DFT results

When tetragonal ZnSe (P4/nmm, no. 129) is calculated with LDA (VWN), the calculated VBM–CBM gap is 1.37 eV. When ZnSe (F-43m) is measured, the band gap is 2.58 eV (298 K, direct).
When trigonal In6GaAlN8 (P3m1, no. 156) (-4.5% uniaxial strain along [0001], other dimensions held) is calculated with GGA-PBEsol, the mean nearest-neighbour distance is 1.975 Å, the minimum distance from In to its nearest neighbors is 2.093 Å and the maximum first-shell In–neighbour separation r_max is 2.142 Å.
When corundum-type In2S3 is calculated with GGA-PBE, the wavenumber of the lowest-lying optical phonon at the Brillouin zone centre (negative if imaginary) is 59.21 cm^-1.
We ran GGA-PBEsol on Fe4CoPtNi2 (P4/mmm) and found that its cell parameter a is 3.597 Å, its lattice constant c is 7.083 Å, its D_calc is 10.78 g/cm3 and its mean nearest-neighbour distance is 2.482 Å.
When KMgWNbO6 (F-43m) is calculated with PET-OMat-S (machine-learned potential), the wavenumber of the lowest-lying optical phonon at the Brillouin zone centre (negative if imaginary) is -219.5 cm^-1.
We ran r²SCAN on B2 NiAl (Pm-3m, no. 221) and found that its cell volume per atom is 11.7 Å^3/atom. In experiments on NiAl (Pm-3m), the volume is 11.96 Å³/atom (diffraction).
When wurtzite MgTe (P63mc) is calculated with DFT-LDA, the cell volume per atom is 32.3 Å^3/atom. When it is measured, the volume is 32.42 Å³/atom (diffraction).
We ran GGA-PBEsol on rutile HfO2 (P4_2/mnm, no. 136) and found that its calculated lowest direct bandgap is 3.886 eV. Measurements on HfO2 (monoclinic, P21/c) find a smallest direct gap of 5.61 eV (powder, 300 K, diffuse reflectance).
We ran PET-OMAD-S (machine-learned potential) on a sheet of HfZrTiSe6 (+1.2% biaxial strain in its plane) and found that its strain energy is 2.221 meV/atom and its average in-plane stress σ2D (+ tensile, − compressive) is 0.768 N/m.
When trigonal TiMoN2 (P3m1, no. 156) (-4.5% biaxial strain in the (10-10) plane, other dimensions held) is calculated with GGA-PBEsol, the electronic DOS in a window of about ±0.4 eV centered on the Fermi energy is 0.378 states/eV per atom, the strain energy is 118.5 meV/atom and the direction-averaged in-plane stress σip (positive for tension) is -47.62 GPa.
We ran rVV10 on trigonal Ti3S4Se2 (P-3m1, no. 164) and found that its D_calc is 3.849 g/cm3, its mean nearest-neighbour distance is 2.471 Å, its cell parameter a is 3.484 Å, its lattice constant c is 17.64 Å and its ⟨dNN⟩ (Ti site, 6-fold coordination) is 2.491 Å.
When orthorhombic Co4GaGe3 (Pmc2_1, no. 26) is calculated with WC, the electronic DOS in a window of about ±0.4 eV centered on the Fermi energy is 0.844 states/eV per atom.
When Ru2FeV (Fm-3m) (on the lattice of Ru2FeSn) is calculated with GGA-PBEsol, the incompressibility is 147 GPa.
We ran DFT-LDA on trigonal HfSiC2 (P3m1, no. 156) (+2.25% shear strain between [1-100] and [0001]) and found that its calculated lowest direct bandgap is 1.147 eV.
When beta-SrCN2 is calculated with optB88-vdW, the wavenumber of the lowest-lying optical phonon at the Brillouin zone centre (negative if imaginary) is 213.6 cm^-1.
When tetragonal ZnCr2O4 (I4_1/amd, no. 141) is calculated with PBEsol0, the calculated lowest direct bandgap is 4.963 eV and the maximum atom-resolved spin moment is 2.436 μ_B.
When FeIrP (Amm2) is calculated with GGA-PBE, the net magnetization is 0.69 μB/atom.
When trigonal BiNbTe2 (P-3m1, no. 164) is calculated with PET-OMAD-S (machine-learned potential), the formation enthalpy is -0.19 eV/atom.
We ran revPBE on rhombohedral Li2NbTaO6 (R-3, no. 148) (R-3 order with 100% unlike pairs) (remark: doubtful: it includes the strain energy of another functional's geometry) and found that its formation enthalpy is -2.48 eV/atom.
We ran DFT-LDA on tetragonal CuBr2 (P4/mmm, no. 123) (remark: doubtful) and found that its electronic DOS in a window of about ±0.2 eV centered on the Fermi energy is 0.585 states/eV per atom.
We ran LDA+SOC on trigonal WReS3Se (P3m1, no. 156) and found that its electronic DOS in a window of about ±0.2 eV centered on the Fermi energy is 0.410 states/eV per atom.
We ran PBE+D3(BJ) on monoclinic ordered SnS1.75Se0.25 (Pm, no. 6) (+3% uniaxial strain along [100]) (remark: doubtful) and found that its mh* (harmonic average over directions) is 0.643 m₀.
We ran GGA-PBE on rhombohedral Sc3InGaN5 (R3m, no. 160) and found that its D_calc is 5.632 g/cm3, its mean nearest-neighbour distance is 2.242 Å, its cell parameter a is 3.212 Å, its lattice constant c is 38.56 Å and its ⟨dNN⟩ (Ga site, 6-fold coordination) is 2.206 Å.
When orthorhombic RbLiTa2O6 (Pmm2, no. 25) is calculated with DFT-LDA, the cell volume per atom is 12.5 Å^3/atom.
When rhombohedral NaLiTa2O6 (R3, no. 146) is calculated with MACE-MPA-0 (machine-learned potential), the wavenumber of the lowest-lying optical phonon at the Brillouin zone centre (negative if imaginary) is 122.5 cm^-1.
We ran GGA-PBE on tetragonal BaIn4Ge3 (P4/mmm, no. 123) and found that its D_calc is 6.071 g/cm3, its mean nearest-neighbour distance is 2.969 Å, its cell parameter a is 4.708 Å, its lattice constant c is 10.05 Å and its average first-shell bond length around the Ge site is 2.925 Å.
When monoclinic YSc3GaN5 (Cm, no. 8) is calculated with GGA-PBE, the cell volume per atom is 12.0 Å^3/atom.
When BN (P-6m2) (+1% uniaxial strain along [11-20]) is calculated with HSE06@PBE, the calculated VBM–CBM gap is 5.63 eV. As measured, unstrained BN (P-6m2) has an optical gap of 6.04 eV (deep-UV cryogenic micro-photoluminescence of the exciton).
We ran DFT-LDA on TiNi2Cu (Fm-3m) and found that its electronic DOS in a window of about ±0.2 eV centered on the Fermi energy is 0.914 states/eV per atom and its average electron speed at the Fermi level is 3.344 10⁵ m/s.
We ran PBE+D3(BJ) on Al5P2As3 (R3m) (-0.5% biaxial strain in the (0001) plane) and found that its mh* (harmonic average over directions) is 0.297 m₀, its strain energy is 0.602 meV/atom and its direction-averaged in-plane stress σip (positive for tension) is -0.890 GPa.
We ran HSE06@PBE on rosiaite-type CaSb2O6 (+2.25% uniaxial strain along [1-100], other dimensions held) and found that its calculated lowest direct bandgap is 4.631 eV.
When NbReGe2Si2 (Cm) (+1% biaxial strain in the (001) plane) is calculated with GGA-PBEsol, the maximum first-shell Ge–neighbour separation r_max is 2.717 Å and the strain perpendicular to the (001) plane is -0.577 %.